| Crystal | Space group | Method | Cell volume per atom [Å^3/atom] | observed |
|---|---|---|---|---|
| Ta3WGe4Si4 | Cm | DFT (PBEsol) | 15 | - |
| TaCo2Al | P4/mmm | PET-OMat-S (machine-learned potential) | 13 | - |
| Ba2Sn | Pnma | DFT (PBE) | 45 | - |
| hexagonal nickel(II) selenide | - | PET-OMat-S (machine-learned potential) | 15 | volume = 15.55 Å³/atom (diffraction) |
| SnGeS4 | I-4 | DFT (PBEsol) | 25 | - |
| cubic palladium diselenide | - | DFT (PBEsol) | 19 | PdSe2 (Pbca): volume = 21.20 Å³/atom (diffraction) |
| SnPb5S4Se2 | Cmmm | DFT (PBE) | 28 | - |
| Sn3SiGe4 | P-43m | AM05 | 27 | - |
| Si3C2Sn | Cm | DFT (PBE) | 16 | - |
| Cd2TeSe | P-4m2 | PET-MAD-S 1.6 (machine-learned potential) | 32 | - |
| anosovite-type tantalum(V) nitride | - | MACE-MPA-0 (machine-learned potential) | 13 | volume = 12.73 Å³/atom (diffraction) |
| TiNbO4 | I-4m2 | CHGNet 0.3.0 (machine-learned potential) | 13 | - |
| SnSb2Te4 | R-3m | rev-vdW-DF2 | 33 | volume = 31.94 Å³/atom (diffraction) |
| cesium hexachlorotitanate (Cs2TiCl6) | Fm-3m | DFT (PBEsol) | 29 | volume = 29.64 Å³/atom (diffraction) |
| In4As3P | Cm | PET-OMat-S (machine-learned potential) | 29 | - |
| In3Ga3S2Se4 | Cm | PBE+D3(BJ) | 26 | - |
| Ga3AsPSb | P1 | DFT (PBEsol) | 24 | - |
| TiCrC2 | R-3m | DFT (PBEsol) | 9 | - |
| GaBAl6P8 | P1 | GFN1-xTB (tight binding) | 20 | - |
| rock-salt zinc(II) selenide | - | DFT (PBE) | 19 | ZnSe (F-43m): volume = 22.55 Å³/atom (diffraction) |
| V2HfSi | Fm-3m | MACE-MPA-0 (machine-learned potential) | 15 | - |
| TiV3O8 | P2/m | DFT (PBEsol) | 10 | - |
| Ni2GeSi | Pmc21 | DFT (PBE) | 13 | - |
| potassium niobium oxide (KNbO3) | Pm-3m | rev-vdW-DF2 | 13 | KNbO3 (P4mm): volume = 12.98 Å³/atom (diffraction) |